Calculated properties

Sr3Ag2Mg2P4 (strontium silver magnesium phosphide) (P-3m1) by DFT (LDA) (remark: doubtful: the gap is so narrow that the bands may be crossed or inverted) => calculated smallest direct gap 0.684 eV
B1 aluminium nitride, -3% biaxial strain in the (110) plane by DFT-PBEsol => calculated smallest direct gap 6.000 eV [measured: AlN (F-43m): smallest direct gap 5.93 eV (film, spectroscopic ellipsometry)]
argutite (germanium(IV) oxide), -1% uniaxial strain along [110] by r²SCAN-L => calculated smallest direct gap 1.856 eV [measured: unstrained GeO2 (rutile, P42/mnm): optical gap 5.35 eV (direct-allowed transition)]
calcium pyroniobate (Cmc21) by BEEF-vdW => calculated smallest direct gap 3.296 eV
Li2CdPbO4 (lithium cadmium lead oxide) (I-42m) by TASK => calculated smallest direct gap 1.739 eV
HgBe4SSe4 (R3m) by DFT (r2SCAN) => calculated smallest direct gap 1.017 eV
Rb2ZnSnTe4 (rubidium zinc tin telluride) (I-42m), on the lattice of Rb2ZnGeTe4 by hybrid DFT (HSE06) => calculated smallest direct gap 1.889 eV
GeSiO4 (Cmmm), -3% biaxial strain in the (001) plane, other dimensions held by GLLB-SC => calculated smallest direct gap 6.442 eV
magnesium monosulfide (P42/mnm) by TASK => calculated smallest direct gap 6.038 eV
rutile SnO2 (P42/mnm) by HSE06@PBE => calculated smallest direct gap 2.724 eV [measured: band gap 3.5 eV (rutile)]
In4Al2AsPSb4 (C2), at 1 GPa by MN12-SX => calculated smallest direct gap 0.465 eV
rock-salt magnesium telluride, +1% biaxial strain in the (001) plane by DFT-PBEsol => calculated smallest direct gap 2.117 eV [measured: unstrained MgTe (F-43m): band gap 3.5 eV (quoted in the Experimental column of Table 1)]